Within rev-vdW-DF2, Au₂O₅Ru [I4mm, No. 107] is found to have an atomic volume of 14.1 Å³/atom.

Bi₁₀La₆NbZr [P3̄1m, No. 162] was studied in PET-OMAD-S (machine-learned potential), where its atomic volume equals 29.1 Å³/atom.

purple plague (AuAl₂) (+1% isotropic strain within the (111) plane) was studied in SCAN, where its atomic volume equals 17.9 Å³/atom. Measurements on unstrained AuAl2 (Fm-3m) find a volume of 18.00 Å³/atom (diffraction).

Within PBEsol, Mg2ZnO3 [P-3m1] is found to have an atomic volume of 9.5 Å³/atom.

C₂GeNb₂Sn [I4̄m2, No. 119] was studied in HSE06, where its atomic volume equals 17.4 Å³/atom.

Cu₂S₄SiSr [P4̄2c, No. 112] (at a pressure of 3 GPa) was studied in HSE06, where its atomic volume equals 20.6 Å³/atom.

GeSn₄Te₅ [I4/mmm, No. 139] (+3% [001] uniaxial strain) was studied in MS0, where its atomic volume equals 31.1 Å³/atom.

Within r2SCAN+D3(BJ), CBr₃F (tribromofluoromethane) [Pnma, No. 62] is found to have an atomic volume of 26.1 Å³/atom.

HgPb₂Te₃ [Immm, No. 71] was studied in r2SCAN, where its atomic volume equals 32.7 Å³/atom.

Within LAK, InMn₂Rh₃ [P4/mmm, No. 123] (-1.6% [001] uniaxial strain) is found to have an atomic volume of 15.7 Å³/atom.

Within HSE06, Cd₃HgS₃Se [Imm2, No. 44] is found to have an atomic volume of 26.5 Å³/atom.

InNiPd₄ [Cmmm, No. 65] (at a pressure of 1.5 GPa) was studied in CHGNet 0.3.0 (machine-learned potential), where its atomic volume equals 15.4 Å³/atom.

Within r2SCAN, Cu₄Fr₃Rb [Pmmm, No. 47] (+0.5% isotropic strain within the (001) plane) is found to have an atomic volume of 40.3 Å³/atom.

MgZn3O4 [Pm] (+1.5% uniaxial strain along [001]) was studied in PET-OMat-S (machine-learned potential), where its atomic volume equals 12.4 Å³/atom.

Br₂Cl₂K₂Mg [I4/mmm, No. 139] was studied in r2SCAN, where its atomic volume equals 28.8 Å³/atom.

Within PBEsol, InGaP2 [P3m1] (+3% biaxial strain in the (0001) plane) is found to have an atomic volume of 23.8 Å³/atom.